Computed values

rhombohedral ordered ZnTe0.25Se0.75 (R3m) | HSE06 | calculated bandgap 1.42 eV
1T-TiLiS2 (P-3m1) | r2SCAN+rVV10 | majority-minus-minority spin polarisation of the current 33 % | root mean square Fermi velocity 3.44 10⁵ m/s | lowest intraband plasma frequency over all polarization directions 1.26 eV | product of bulk resistivity and electron mean free path 27.6 10⁻¹⁶ Ω m² | minimum ρλ over the transport axes 20.2 10⁻¹⁶ Ω m² | ρλ figure of merit along the least favorable axis 100.7 10⁻¹⁶ Ω m²
cubic MgKH3 (Pm-3m) | HSE06 | calculated bandgap 3.61 eV
rhombohedral Zr6CI12 (R-3) | r2SCAN | mass density 5.28 g/cm^3 | decomposition energy (negative if stable) -1 meV per atom | E_coh 4.10 eV atom⁻¹
Co5Si2B (I4/mcm) | r2SCAN+DMFT at 600 K with a fixed double counting | light transmittance τ_v (metal film, thickness 10 nm, DMFT) 30 % | paramagnetic gap from the DMFT optics calculation 0.0 eV | DMFT optical spectral weight below 0.5 eV relative to band theory 83 % | α_DMFT(λ = 5000 nm) 31.5 per μm | 5000 nm optical reflectivity within DMFT 86 % | solar absorptance α_s of a planar surface (DMFT) 46.2 %
rhombohedral Al2Se3O12 (R-3) | r2SCAN | formation enthalpy -1.42 eV atom⁻¹ [expt.: Al2Se3O12 (phase not stated): formation enthalpy -2561.7 kJ/mol, or -1.5618 eV/atom (298.15 K, crystallinity not checked, solution calorimetry)]
Mg4Se3S (R3m), (11-20) surface | r2SCAN+rVV10 | surface energy γ 0.65 J m⁻²
normal spinel Al2MgO4 | r2SCAN+U | mass density 3.58 g/cm^3 | decomposition energy (negative if stable) -41 meV per atom [expt.: density 3.6 g/cm³ (spinel, 296 K)]
pyrite-type SnO2 (Pa-3) | r2SCAN | compression modulus 230 GPa [expt.: bulk modulus 307 GPa (powder, diamond-anvil X-ray diffraction)]
orthorhombic ScAsS (100) surface (Pnma) | r2SCAN+rVV10 | VBM depth below vacuum 5.84 eV
GaGeO3 (Cc) | HSE06 | calculated lowest direct bandgap 2.99 eV
triclinic Cr6O11 (P-1) | HSE06 | calculated bandgap 0.20 eV